First-principles data

Fe2AgSe2 in No. 139
functional: PBEsol
formation energy from the elements: 0.01 eV per atom

AlNbO4 (aluminium niobate) in No. 13
functional: MACE-MPA-0 (machine-learned potential)
formation energy from the elements: -2.90 eV per atom

inverse perovskite Sc3InN, uniaxially strained by +0.5% along [001]
functional: mBEEF
V/N: 18.0 Å³/atom
measured: unstrained Sc3InN (Pm-3m): volume = 17.60 Å³/atom (diffraction)

Ba2CoZnSe6 in Fm-3m
functional: SOGGA11
spin polarization near the Fermi level: -33.47 %
maximum atom-resolved spin moment: 0.808 μB

WV2C in No. 63
functional: MS-B86bl
density of states N(E) averaged over approximately E_F ± 0.2 eV: 0.456 states/eV per atom

ZnZrO3 (zinc zirconate) in No. 62
functional: rigid-ion Morse (force field)
lowest q = 0 optical phonon frequency ν_opt (minus sign if imaginary): -27.40 cm⁻¹

Rb2PbHfSe4 in No. 10
functional: PBEsol
remark: doubtful
static relative permittivity: 30.2

NbW2MoSe8 in No. 156
functional: HSE06
remark: doubtful: it includes the strain energy of another functional's geometry
formation energy from the elements: -0.73 eV per atom